Computed values

DFT-PBE predicts that ordered Sn0.4Si0.6C in Cm (-2.4% axial strain in the [010] direction) has a mean atomic volume of 12 Å³/atom. DFT-PBE predicts that C3Hf2Mo2 in R3m has a mean atomic volume of 13 Å³/atom. DFT-PBE gives B2 GaNi a density of states within about 0.2 eV of the Fermi energy of 0.452 states/eV per atom and an average Fermi velocity of 7.024 10⁵ m/s. DFT-PBEsol predicts that ordered Si0.5Ge0.25Sn0.25 in Pmm2 (+1% axial strain in the [001] direction) has a maximum first-shell bond length around tin of 2.601 Å and a mean strain normal to the load axis of -0.296 %. PET-OMat-S (machine-learned potential) gives C4TaZr3 in Pm-3m a Voigt–Reuss–Hill shear modulus of 171.9 GPa, a Young's modulus (Voigt–Reuss–Hill average) of 415.8 GPa, a second-order elastic constant C11 of 506.7 GPa, a second-order elastic constant C12 of 104.6 GPa, a second-order elastic constant C44 of 154.8 GPa and a Poisson's ratio (Voigt–Reuss–Hill average) of 0.210. GFN1-xTB (tight binding) gives GeN4Si2 in Pm (+0.5% axial strain in the [010] direction) a mean atomic volume of 12 Å³/atom. SCAN predicts that Zr3VCN3 in Amm2 has a net magnetic moment μ of 0.2 μ_B/atom. DFT-r2SCAN predicts that PtSn4 in Ccce has a mean atomic volume of 24 Å³/atom. In experiments on it, the volume is 23.39 Å³/atom (diffraction). DFT (LDA) gives ordered In0.5Ga0.5As in P3m1 a mean atomic volume of 25 Å³/atom. DFT-PBEsol gives BaLiP in P-62m ((0001) biaxial strain, ε = +0.8%) a lowest zone-center optical phonon frequency (negative if imaginary) of 70.73 1/cm. DFT-r2SCAN gives ordered Mg1.5Zn1.5As2 in P-42m a mass density of 4.371 g/cm^3, a ⟨d_NN⟩ of 2.576 Å, a lattice constant a of 6.030 Å, a lattice parameter c of 5.942 Å and an average Mg-site bond length (8 nearest neighbors) of 2.823 Å. PBE+U predicts that La2Mn2O7 in Cmc21 has a lattice constant a of 3.906 Å, a b of 25.40 Å and a lattice parameter c of 5.469 Å.